DFT results

triclinic C2H5S2Cl9 (P1) by r²SCAN+D4 => volume 21.4 Å³ per atom
tetragonal ZnPt2Co (P4/mmm) by r²SCAN => volume 13.9 Å³ per atom
tetragonal NaK3O2 (P42/mcm) by r²SCAN => volume 21.1 Å³ per atom
monoclinic Ru3Lu2B10 (P2/m) by GGA-PBE => volume 9.7 Å³ per atom
orthorhombic AuAgS (Fddd) by r²SCAN+rVV10 => volume 20.5 Å³ per atom
orthorhombic MnKRb2O4 (Imm2) by r²SCAN+U => volume 20.2 Å³ per atom
Ca2CdSb2 (Cmc21) by r²SCAN => volume 30.0 Å³ per atom [measured: Ca2CdSb2 (Pnma): volume 29.25 Å³/atom (120 K, diffraction)]
NaSiH3 (R3m) by GGA-PBE => volume 14.8 Å³ per atom